First-principles data

Compound & Space group & Case & lab value & Functional & Remark & Result \\
\hline
spinel MgV$_2$O$_4$ & - & +3% equibiaxial strain in (001), other strain components zero & MgV2O4 (Fd-3m): ordered moment 0.47 μB (for V, the component along c, at a low temperature, by neutron diffraction, on a single crystal) & optB88-vdW & not the ground state & density of states within about 0.4 eV of the Fermi energy 0.635 states/eV per atom; spin polarisation near the Fermi level 89.48 %; maximum local spin moment 1.814 μ_B \\
BaTeSe2 & P4mm & - & - & mBEEF & - & density of states within about 0.4 eV of the Fermi energy 0.197 states/eV per atom \\
Sr$_5$CaAg$_4$Zn$_2$ & C2/m, no. 12 & - & - & r2SCAN & - & density of states within about 0.4 eV of the Fermi energy 0.730 states/eV per atom; maximum zone-centre vibrational frequency of the computational cell 153.7 1/cm; mixing energy relative to Ca$_3$Ag$_2$Zn and Sr$_3$Ag$_2$Zn in the Cmmm structure 8.290 meV atom⁻¹ \\
TaNb7Mo4 & I4/mmm & - & - & r2SCAN & - & density of states within about 0.4 eV of the Fermi energy 0.934 states/eV per atom; maximum zone-centre vibrational frequency of the computational cell 248.3 1/cm; mixing energy relative to Ta$_2$Mo and Nb$_2$Mo in the P4/mmm structure 5.052 meV atom⁻¹ \\